{"formula": "hcp rhenium", "sg": "P63/mmc, No. 194", "case": "P = 2.5 GPa", "xc": "GGA-PBEsol", "mean atomic volume [Å^3/atom]": 14, "observed": "Re (P63/mmc) at ambient pressure: volume 14.71 Å³/atom (diffraction)"}
{"formula": "zinc-blende ZnO", "case": "+2.4% (001) biaxial strain", "xc": "GGA-PBE", "lowest Γ-point phonon frequency excluding acoustic modes (imaginary reported as negative) [cm-1]": 337.9}
{"formula": "zinc-blende boron monophosphide", "sg": "F-43m, No. 216", "case": "(001) in-plane biaxial strain of +3%, no out-of-plane cell relaxation", "xc": "GW (G0W0@PBE)", "computed Eg^dir [eV]": 3.963, "observed": "BP (F-43m): smallest direct gap 4.25 eV (film, photo- and electroreflectance)"}
{"formula": "TiTaMo2", "sg": "P4mm, No. 99", "xc": "r²SCAN", "phonon-limited basal-plane resistivity at 300 K [μΩ cm]": 15.95, "phonon-limited resistivity along the c axis at 300 K [μΩ cm]": 26.82, "λe-ph": 0.659, "electron MFP at 300 K [nm]": 4.254}
{"formula": "AlB2-type magnesium diboride", "sg": "P6/mmm, No. 191", "case": "ε_[0001] = +1.6%, uniaxial", "xc": "GGA-PBE", "in-plane ρ0 × λ (⊥ c) [10⁻¹⁶ Ω m²]": 8.349, "c-axis resistivity–mean free path product [10⁻¹⁶ Ω m²]": 11.61, "strain-induced change in total energy [meV atom⁻¹]": 1.901, "uniaxial stress (tension positive) [GPa]": 3.795}
{"formula": "Nb2TaCN2", "sg": "P3m1, No. 156", "xc": "GGA-PBEsol", "incompressibility [GPa]": 327}
{"formula": "wurtzite cadmium(II) selenide", "sg": "P63mc, No. 186", "xc": "SCAN", "enthalpy of formation [eV atom⁻¹]": -0.7, "observed": "formation enthalpy -144.8 kJ/mol (hexagonal, 298 K)"}
{"formula": "W3Ru", "sg": "Pm-3m, No. 221", "case": "using the W3Ni cell parameters", "xc": "WC", "computed bandgap energy [eV]": 0.0}